{"formula": "ZrSe2Br2", "sg": "C2/m", "case": "Nb substituting for Zr, 1 in 10", "xc": "vdW-DF2", "calculated largest Eg near the Fermi energy [eV]": 0.624, "calculated energy separation between the highest filled and lowest empty states [eV]": 0.624}
{"formula": "Cd2Zn5S6Te", "sg": "R3m", "case": "neutral H interstitial, 42-atom cell", "xc": "r2SCAN+D4", "calculated largest Eg near the Fermi energy [eV]": 0.270, "calculated energy separation between the highest filled and lowest empty states [eV]": 0.000}
{"formula": "SnMnLi2Se4", "sg": "I-4", "case": "Cr_Mn, 1 in 4", "xc": "CAM-B3LYP", "calculated largest Eg near the Fermi energy [eV]": 4.779, "calculated energy separation between the highest filled and lowest empty states [eV]": 4.779, "net spin magnetisation per cell [μB]": 1, "highest spin moment of any atom [μB]": 4.513, "experimental value": "undoped SnMnLi2Se4 (orthorhombic): band gap = 2.03 eV"}
{"formula": "ZnCdMgO3", "sg": "C2/m", "case": "neutral Zn_Cd, 36-atom cell", "xc": "AM05", "calculated largest Eg near the Fermi energy [eV]": 0.651, "calculated energy separation between the highest filled and lowest empty states [eV]": 0.651}
{"formula": "ScZn3AlO6", "sg": "R3m", "case": "neutral O vacancy (site 6 of 6), 33-atom cell", "xc": "r2SCAN+rVV10", "calculated largest Eg near the Fermi energy [eV]": 1.375, "calculated energy separation between the highest filled and lowest empty states [eV]": 1.375}
{"formula": "GeBi2Te4", "sg": "R-3m", "case": "Ag_Ge, 1 in 4", "xc": "HSE06 hybrid DFT", "calculated largest Eg near the Fermi energy [eV]": 1.020, "calculated energy separation between the highest filled and lowest empty states [eV]": 0.000, "experimental value": "undoped GeBi2Te4 (R-3m): band gap = 0.23 eV"}
{"formula": "karrooite (Ti2MgO5)", "sg": "Cmcm", "xc": "DFT (PBEsol)", "calculated largest Eg near the Fermi energy [eV]": 2.828, "calculated energy separation between the highest filled and lowest empty states [eV]": 2.828, "experimental value": "band gap = 3.4 eV (pseudobrookite)"}
{"formula": "MgTe", "sg": "R-3m", "case": "Cd_Mg, 1 in 14", "xc": "HSE06+D3(BJ)", "calculated largest Eg near the Fermi energy [eV]": 2.460, "calculated energy separation between the highest filled and lowest empty states [eV]": 2.460, "experimental value": "undoped MgTe (F-43m): band gap = 3.6 eV"}
{"formula": "YSeF", "sg": "P-6m2", "case": "La_Y, 1 in 8", "xc": "HISS", "calculated largest Eg near the Fermi energy [eV]": 2.704, "calculated energy separation between the highest filled and lowest empty states [eV]": 2.704}
{"formula": "Ga2Te5", "sg": "I4/m", "case": "In_Ga, 1 in 8", "xc": "DFT (PBEsol)", "calculated largest Eg near the Fermi energy [eV]": 0.741, "calculated energy separation between the highest filled and lowest empty states [eV]": 0.741, "experimental value": "Ga2Te5 (I4/m): smallest direct gap = 1.36 eV (film, optical absorption corrected for scattering)"}
{"formula": "Ni2BaAs2O8", "sg": "R-3", "xc": "HSE06 hybrid DFT", "calculated largest Eg near the Fermi energy [eV]": 4.680, "calculated energy separation between the highest filled and lowest empty states [eV]": 4.680, "highest spin moment of any atom [μB]": 1.753, "experimental value": "ordered moment = 2 μB (for Ni, 4.2 K, neutron diffraction)"}
{"formula": "Li4Cl3Br", "sg": "Pm-3m", "case": "Mg_Li (next to 6 Cl), 1 in 32", "xc": "HSE06 hybrid DFT", "calculated largest Eg near the Fermi energy [eV]": 5.288, "calculated energy separation between the highest filled and lowest empty states [eV]": 1.282, "net spin magnetisation per cell [μB]": 1, "highest spin moment of any atom [μB]": 0.210}
{"formula": "C2NH8Br", "sg": "P21/m", "case": "Te_Br, 1 in 4", "xc": "evGW@r2SCAN", "remark": "doubtful", "calculated largest Eg near the Fermi energy [eV]": 3.592}
{"formula": "AlIn2P3", "sg": "C222", "case": "neutral P_In (site 2 of 3), 48-atom cell", "xc": "DFT (PBEsol)", "calculated largest Eg near the Fermi energy [eV]": 0.792, "calculated energy separation between the highest filled and lowest empty states [eV]": 0.378}
{"formula": "Ga2Na2O2SSe", "sg": "Pm", "case": "Li_Na (4-fold site), 1 in 8", "xc": "HSE06 hybrid DFT", "calculated largest Eg near the Fermi energy [eV]": 3.521, "calculated energy separation between the highest filled and lowest empty states [eV]": 3.521}
{"formula": "InAgCs2Cl6", "sg": "I4/mmm", "case": "S_Cl, 1 in 18", "xc": "HSE06 hybrid DFT", "calculated largest Eg near the Fermi energy [eV]": 1.545, "calculated energy separation between the highest filled and lowest empty states [eV]": 0.000, "net spin magnetisation per cell [μB]": 1, "highest spin moment of any atom [μB]": 0.713}
{"formula": "Ca4IrO6", "sg": "R-3c", "xc": "HSE06 hybrid DFT", "calculated largest Eg near the Fermi energy [eV]": 2.705, "calculated energy separation between the highest filled and lowest empty states [eV]": 0.988, "highest spin moment of any atom [μB]": 0.691, "experimental value": "ordered moment = 0.42 μB (for Ir, 4 K, neutron powder diffraction)"}
{"formula": "AgBaSeF", "sg": "P4/nmm", "case": "Sr_Ba, 1 in 8", "xc": "HSE06 hybrid DFT", "calculated largest Eg near the Fermi energy [eV]": 2.203, "calculated energy separation between the highest filled and lowest empty states [eV]": 2.203}
{"formula": "SrCaU2O8", "sg": "P2/m", "case": "neutral O vacancy (site 2 of 4), 24-atom cell", "xc": "optPBE-vdW", "calculated largest Eg near the Fermi energy [eV]": 2.195, "calculated energy separation between the highest filled and lowest empty states [eV]": 0.000}
{"formula": "InMgBr3", "sg": "Pnma", "xc": "DFT-LDA", "calculated largest Eg near the Fermi energy [eV]": 1.941, "calculated energy separation between the highest filled and lowest empty states [eV]": 1.941}
{"formula": "PbFCl-type BaFI", "case": "S_I, 25% S", "xc": "HSE06 hybrid DFT", "calculated largest Eg near the Fermi energy [eV]": 2.849, "calculated energy separation between the highest filled and lowest empty states [eV]": 1.733, "net spin magnetisation per cell [μB]": 1, "highest spin moment of any atom [μB]": 0.813}
{"formula": "W2Ba3O9", "sg": "R-3c", "case": "Mg_W, 1 in 4", "xc": "DD-RSH-CAM", "remark": "doubtful", "calculated largest Eg near the Fermi energy [eV]": 2.346}
{"formula": "LiAuP2", "sg": "Cc", "xc": "M06-2X", "remark": "doubtful", "calculated largest Eg near the Fermi energy [eV]": 2.849, "calculated energy separation between the highest filled and lowest empty states [eV]": 2.849}
{"formula": "Bi2TlCl7", "sg": "P-1", "case": "neutral Vac_Cl (site 5 of 7), 40-atom cell", "xc": "r2SCAN meta-GGA", "calculated largest Eg near the Fermi energy [eV]": 2.493, "calculated energy separation between the highest filled and lowest empty states [eV]": 0.819}